DFT results

- ordered GaAs0.8Sb0.2 (I-4, tetragonal): r2SCAN0 calculated band gap 1.98 eV
- In2B3N5 (I-4m2, tetragonal), external pressure of 2 GPa: DD-PBE0 calculated band gap 1.65 eV
- CuAsS (P-3m1, trigonal), -2.4% (10-10) biaxial strain: WC calculated band gap 0.00 eV
- MgScHf (P4/nmm, tetragonal): HSE06 hybrid DFT calculated band gap 0.00 eV
- Na2ScO6Br (R-3, rhombohedral): HSE06 hybrid DFT (remark: doubtful: two programs disagree under PBEsol) calculated band gap 2.98 eV
- ZnSnP2 (P-4m2, tetragonal): DFT-LDA calculated band gap 0.49 eV [observed: ZnSnP2 (I-42d): band gap = 1.45 eV (298 K)]
- LuInSi2O7 (C2, monoclinic): HSE06 hybrid DFT calculated band gap 5.42 eV
- Pb2HgSn3Se6 (C2/m, monoclinic): BLYP calculated band gap 0.48 eV
- cubic perovskite BaMoO3 (Pm-3m, cubic), -0.5% uniaxial strain parallel to [001]: OFR2 calculated band gap 0.00 eV
- CaZn2WO6 (R3, rhombohedral): r2SCAN meta-GGA calculated band gap 3.26 eV
- M-YTaO4 (C2/c): DSH calculated band gap 6.86 eV [observed: band gap = 5.0 eV (transmittance)]
- NaLiHgSiSe4 (I-4, tetragonal): HISS calculated band gap 2.24 eV
- InSnF5 (Immm, orthorhombic), -1.5% (001) biaxial strain: DFT (PBEsol) calculated band gap 1.77 eV
- Al2ZnSnN4 (Pm, monoclinic): HSE06 hybrid DFT calculated band gap 2.10 eV
- NaSbSe2 (R-3m, rhombohedral): HSE06 hybrid DFT calculated band gap 1.13 eV [observed: NaSbSe2 (Fm-3m): band gap = 1.3 eV (298 K, approximate)]
- Mg2NH (R-3m, rhombohedral): evGW@r2SCAN calculated band gap 2.66 eV
- CsHSe (R3m): WC calculated band gap 2.63 eV
- RbHS (Cmcm, orthorhombic), external pressure of 1.5 GPa: HSE06 hybrid DFT calculated band gap 4.31 eV
- Li3PO4 (I-42m, tetragonal): DD-r2SCANH calculated band gap 10.58 eV [observed: Li3PO4 (Pnma): optical gap = 8.16 eV (single crystal, 293 K, optical absorption edge at K = 100 cm-1)]
- ScNiPdIn (F-43m, cubic): HSE06 hybrid DFT calculated band gap 0.00 eV
- SrPd2SnP (I4mm): r2SCAN+SOC calculated band gap 0.00 eV
- Bi3SbS3Te3 (Pm), -0.8% uniaxial strain along [010]: rVV10 calculated band gap 0.36 eV
- FrBiBr6 (R-3, rhombohedral), +2.25% (11-20) biaxial strain: HSE06 hybrid DFT calculated band gap 1.21 eV
- wurtzite SiC, ε = +1.6% along [1-100], all other strain components zero: HSE06 hybrid DFT calculated band gap 3.25 eV [observed: unstrained SiC (2H, P63mc): band gap = 3.2 eV]